Simulation summary

crystal & space group & system & method & remark & result & measured \\
\hline
TiNbMoSi6 & P2 & +1.5% biaxial strain in the (001) plane & r2SCAN & - & volume 14.3 Å³/atom & - \\
Ga2Al2As3Bi & Pm & +0.5% uniaxial deformation along [100] & RPBE & - & volume 27.1 Å³/atom & - \\
Zn5C2Te & P-62m & (0001) biaxial strain, ε = -3% & r2SCAN & - & energy relative to the unstrained cell 19.00 meV/atom; mean in-plane stress, positive in tension -5.806 GPa & - \\
W3MoSe5Te3 & P3m1 & - & rev-vdW-DF2 & - & elastic constant C33 49.39 GPa; elastic constant C44 17.74 GPa; Poisson's ratio (Hill average) 0.198 & - \\
MnP-type platinum monosilicide & - & - & PBE & - & density of states within about 0.2 eV of the Fermi level 0.234 states/eV per atom & - \\
Fe4Co3Ni & Cmmm & - & MEAM (force field) & without LO-TO splitting & highest zone-center phonon frequency 304 cm-1 & - \\
L12 Ag3In & - & +3% uniaxial deformation along [001] & PBE & - & density of states within about 0.2 eV of the Fermi level 0.306 states/eV per atom; mean Fermi velocity 11.68 10⁵ m/s & - \\
PdNi3Si4 & Pm & - & PBEsol & doubtful: it includes the strain energy of another functional's geometry & formation energy -0.56 eV/atom & - \\
Ag3ClBr2 & P-3m1 & - & SevenNet-0 (machine-learned potential) & - & lowest optical phonon at the zone centre (negative if imaginary) -28.78 cm⁻¹ & - \\
lead scandium tantalum oxide & P4/mmm & - & PBE & doubtful & mean electron effective mass 0.46 m_e & - \\
cubic caesium tin bromide & - & - & PBEsol & - & volume 38.7 Å³/atom & - \\
PbHgS2 & P3m1 & - & PBEsol & - & hole mass (harmonic mean over directions) 0.700 m_e & - \\
beta-trisilicon tetranitride & P6_3/m & uniaxial strain ∥ [0001]: +1%, transverse dimensions constant & PBE & without LO-TO splitting & highest zone-center phonon frequency 1015 cm-1 & unstrained Si3N4 (beta, P63/m): highest zone-centre phonon = 1045 cm⁻¹ (ceramic, 300 K, micro-Raman) \\
3R-copper aluminum dioxide & - & - & r2SCAN & - & volume 9.9 Å³/atom & volume = 10.04 Å³/atom (diffraction) \\
LaYAl2O6 & R32 & +1% uniaxial deformation along [0001] & r2SCAN & - & energy relative to the unstrained cell 1.117 meV/atom; uniaxial stress, positive in tension 3.667 GPa & - \\
GeS & - & sheet, -0.5% biaxial strain in its plane & PET-OMat-S (machine-learned potential) & - & lowest optical phonon at the zone centre (negative if imaginary) 86.91 cm⁻¹ & - \\